First-principles data

CuAgF6 (space group P312, trigonal) / r2SCAN+D4 / net magnetic moment 0.00 μB/atom
ReV3Ta2 (space group R-3m, rhombohedral) / HSE06 / formation energy -0.42 eV/atom
chalcostibite CuSbS2 (space group Pnma), -2.4% uniaxial strain along [010], other dimensions held / MACE-MPA-0 (machine-learned potential) / energy relative to the unstrained cell 3.243 meV/atom / uniaxial stress, positive in tension -2.066 GPa
SnCa3Ge2Te6 (space group P1, triclinic) / r2SCAN / volume 31.8 Å³/atom
MnInCu2Se4 (space group I-42m, tetragonal) / HSE12 / computed band gap 0.00 eV
SnSi7 (space group P3m1, trigonal) / WC / density of states within about 0.2 eV of the Fermi level 0.100 states/eV per atom
ZnCoHf (space group Cmcm, orthorhombic), uniaxial [100] strain of +1.5% / r2SCAN / volume 14.9 Å³/atom
chalcopyrite silver aluminum selenide / r2SCAN / volume 24.6 Å³/atom; vs observed: volume = 23.83 Å³/atom (diffraction)
AlZn2NO2 (space group Cmc2_1, orthorhombic) / PBEsol+D3(BJ) / computed band gap 1.83 eV
MoW3S5Se3 (space group P3m1, trigonal), uniaxial [11-20] strain of -0.8% / r2SCAN+D3(BJ) / lattice constant a 3.213 Å / lattice constant c 25.32 Å / density 7.697 g/cm³ / mean distance to the nearest neighbour 2.432 Å / shortest distance from Mo to its first shell of neighbours 2.406 Å / longest distance from Mo to its first shell of neighbours 2.414 Å
Zn3CdTe4 (space group P-4m2, tetragonal), +1.6% (001) biaxial strain / PBEsol (remark: doubtful) / mean electronic relative permittivity 9.168 / long-wavelength refractive index (mean over directions) 3.028
Y3Au2CuAl3 (space group P-62m) / TM / density of states within about 0.2 eV of the Fermi level 0.459 states/eV per atom
InGaN2 (space group R3m), at 16 GPa / HSE06 / computed band gap 1.59 eV; vs observed: In0.5Ga0.5N (alloy, wurtzite, P63mc): band gap = 1.75 eV (film, 295 K, optical absorption)
ZnMgS2 (space group Cm, monoclinic) / HSEsol / computed band gap 3.80 eV
SnZnAgNaS4 (space group I-4, tetragonal) / PBEsol+D3 (remark: doubtful: it includes the strain energy of another functional's geometry) / formation energy -0.65 eV/atom
GaAl3N4 (space group P6_3mc, hexagonal) / r2SCAN / mean lattice thermal conductivity at 300 K 126.2 W/(m K) / lattice thermal conductivity across the c axis at 300 K 124.6 W/(m K) / lattice thermal conductivity along the c axis at 300 K 129.4 W/(m K) / mean lattice thermal conductivity at 300 K with a single isotope of each element 131.2 W/(m K)
ceria (CeO2) / r2SCAN0+SOC / computed band gap 4.50 eV; vs observed: band gap = 3.2 eV (fluorite, single crystal, UV-visible absorption)
VY2AsO8 (space group I-4m2, tetragonal) / DD-RSH-CAM / computed smallest direct gap 6.971 eV
PdSnPt2Se8 (space group P-1, triclinic) / LDA (remark: doubtful: it includes the strain energy of another functional's geometry) / energy of mixing from PtPdSe4 and PtSnSe4 in the C2/m structure 7.636 meV/atom
TaNb2Mo5 (space group I4/mmm), -0.5% biaxial strain in the (001) plane / r2SCAN / volume 16.3 Å³/atom
Co3Pt (space group Pm-3m) / r2SCAN / volume 12.2 Å³/atom
HgZn4S4Se (space group Imm2) / PBEsol / formation energy -0.66 eV/atom
NiCu3Ag2 (space group P-3m1), +2% uniaxial strain along [0001] / OFR2 / density of states within about 0.2 eV of the Fermi level 0.463 states/eV per atom / energy relative to the unstrained cell 2.917 meV/atom / uniaxial stress, positive in tension 3.339 GPa
BiLaSr2O6 (space group R-3, rhombohedral) / r2SCAN+rVV10 / hole mass (harmonic mean over directions) 1.536 m_e
AlCuNi (space group Cmcm, orthorhombic), +2.4% (010) biaxial strain / PBEsol / volume 11.9 Å³/atom
Al3CuMg3Ge2 (space group P-62m, hexagonal) / PBEsol / phonon-limited resistivity at 300 K 17.4 μΩ cm
Cd2CaNa2Te4 (space group C2/m, monoclinic) / PBEsol (remark: doubtful) / static dielectric constant 17.8
tungsten triselenide (WSe3) (space group Imma, orthorhombic) / HISS / computed band gap 0.00 eV
PbSnSrRb2Se4 (space group Cm, monoclinic) / vdW-DF3-opt1 / volume 32.4 Å³/atom
Al2AsSb (space group Pmm2) / LDA / formation energy -0.32 eV/atom
Na2Sr2AsPO8 (space group Amm2, orthorhombic) / r2SCAN+D3(BJ) / mean electronic relative permittivity 2.633 / long-wavelength refractive index (mean over directions) 1.623
Rb4CsI5 (space group Immm, orthorhombic) / HSE06 / computed band gap 4.79 eV